yttrium gallium garnet (YGG) by DFT-PBEsol -> bulk modulus 169 GPa [expt.: bulk modulus = 175 GPa (garnet, single crystal, from measured elastic constants, Brillouin scattering)]
Ni2Si3W (space group Pmc2_1, orthorhombic) by DFT-PBEsol -> calculated bandgap 0.0 eV
Rh7Zn (space group Fm-3m, cubic) by DFT-PBEsol -> ΔHf -0.1 eV per atom
FeAl (iron monoaluminide) (space group Pm-3m, cubic), +1% [110] uniaxial strain by SevenNet-l3i5 (machine-learned potential) -> volume per atom 12 Å3/atom [expt.: unstrained FeAl (Pm-3m): volume = 12.32 Å³/atom (diffraction)]
Mo5SSe4Te5 (space group P3m1, trigonal) by r2SCAN+rVV10 -> ΔHf -0.3 eV per atom
alpha-krypton(II) fluoride (space group I4/mmm, tetragonal), P = 1.5 GPa by rev-vdW-DF2 (remark: doubtful) -> orientationally averaged effective hole mass (harmonic average) 2.637 m0
Co3FeIn4Ti8 (space group P1, triclinic) by DFT (LDA) -> mean density of states in a window of roughly ±0.4 eV centred on EF 0.893 states/eV per atom
AlAs2Ga (space group P3m1, trigonal), at the lattice parameters of GaAlP2 by DFT (LDA) -> orientationally averaged effective hole mass (harmonic average) 0.228 m0
AgCu2Zn (space group P4/mmm, tetragonal) by PET-OMat-S (machine-learned potential) -> elastic stiffness c44 59.99 GPa, Poisson's ratio from the Hill-averaged bulk and shear moduli 0.358, longitudinal acoustic velocity (polycrystalline average) 4.256 km s⁻¹, speed of sound (shear waves, polycrystal) 1.999 km s⁻¹, θD from elastic constants 278.5 K
CuTi3 (space group Pm-3m, cubic) by optB88-vdW -> volume per atom 15 Å3/atom [expt.: CuTi3 (P4/mmm): volume = 15.53 Å³/atom (diffraction)]
PbO (lead monoxide) (space group Cmc2_1, orthorhombic), at the lattice parameters of SnO by rVV10 -> calculated bandgap 1.5 eV [expt.: unstrained PbO (tetragonal alpha-PbO, P4/nmm): band gap = 1.9 eV (optical measurement)]
SO2 (sulfur(IV) oxide) (space group Aea2, orthorhombic), P = 2 GPa by DFT (r2SCAN) -> orientationally averaged effective hole mass (harmonic average) 1.693 m0
Lu2C (space group P-3m1) by DFT-PBEsol -> elastic stiffness c44 -0.13 GPa
CuMnO2 (space group P-1), -1% uniaxial strain along [100] by SevenNet-0 (machine-learned potential) -> total energy per atom referenced to zero strain 0.489 meV per atom, applied uniaxial stress (σ > 0 for tension) -1.343 GPa
Au8AgSn2 (space group C2/m) by DFT-PBEsol -> mean density of states in a window of roughly ±0.4 eV centred on EF 0.294 states/eV per atom
In2N5Sc3 (space group Immm, orthorhombic) by r2SCAN+SOC -> calculated bandgap 1.4 eV
PtRu (space group P4/mmm, tetragonal) by GW (G₀W₀@PBEsol) -> mean density of states in a window of roughly ±0.2 eV centred on EF 1.378 states/eV per atom, mean magnitude of the group velocity on the Fermi surface 4.685 10⁵ m/s
C2N5Nb7 (space group Immm, orthorhombic), (010) plane strained biaxially by +1% by PET-OMAD-S (machine-learned potential) -> total energy per atom referenced to zero strain 4.236 meV per atom, average in-plane stress (σxx + σyy)/2 (tensile > 0) 6.060 GPa
AgAuHf (space group I4mm, tetragonal) by HISS -> mean density of states in a window of roughly ±0.2 eV centred on EF 0.348 states/eV per atom, mean magnitude of the group velocity on the Fermi surface 2.284 10⁵ m/s
FeIr4La2Sn3 (space group P-4m2, tetragonal) by hybrid DFT (HSE06) -> total magnetic moment per atom 0.3 μB per atom
hexagonal zinc metatitanate by BLYP -> me* 3.42 m0
GeLa2MgO6 (space group R-3, rhombohedral), (0001) plane strained biaxially by -1% by WC -> me* 1.71 m0
Zr4CuIn3 (space group P4/mmm) by DFT-PBEsol -> mean density of states in a window of roughly ±0.2 eV centred on EF 0.603 states/eV per atom, Hill shear modulus 52.84 GPa, VRH Young's modulus 136.5 GPa, elastic stiffness c11 171.5 GPa, elastic stiffness c12 64.79 GPa, elastic stiffness c13 87.96 GPa
CuNCO (space group Cm) by hybrid DFT (HSE06) -> calculated bandgap 4.0 eV
NbW7 (space group P4/mmm), +1.2% uniaxial strain along [110] by PBEsol+DMFT -> maximum PM-phase persistent d-shell moment 0.049 μ_B, maximum instantaneous local moment of a d shell 1.693 μ_B, quasi-particle mass in units of the bare band mass 1.010
Al4FeSc2Sn2 (space group I4/mmm, tetragonal) by DFT-PBEsol -> length of lattice vector a 4.159 angstrom, c lattice constant 19.28 angstrom, mass density 4.891 g/cm3, mean NN distance 2.652 angstrom
Ru3Ta2Ti2W (space group P4mm, tetragonal) by DFT-PBEsol -> bulk modulus 244 GPa
Nb2Ni (space group Cmmm, orthorhombic), Cmmm configuration by hybrid DFT (HSE06) (remark: doubtful: it includes the strain energy of another functional's geometry) -> total energy with respect to the Fmmm-ordered phase 116.9 meV per atom
Hg6PbSe8Zn (space group Pm, monoclinic) by PET-OMat-S (machine-learned potential) -> bulk modulus 40 GPa
Ag4CoNi3 (space group R3m, rhombohedral) by DFT-PBEsol -> ΔHf 0.3 eV per atom
CuGa2Rh4Zn (space group I4mm, tetragonal) by DFT (r2SCAN) -> mean density of states in a window of roughly ±0.4 eV centred on EF 0.576 states/eV per atom, energy per atom referenced to the P4/mmm-ordered phase with 100% unlike pairs 17.91 meV per atom
Ca4HgPb2 (space group R-3m, rhombohedral) by DFT (r2SCAN) -> volume per atom 32 Å3/atom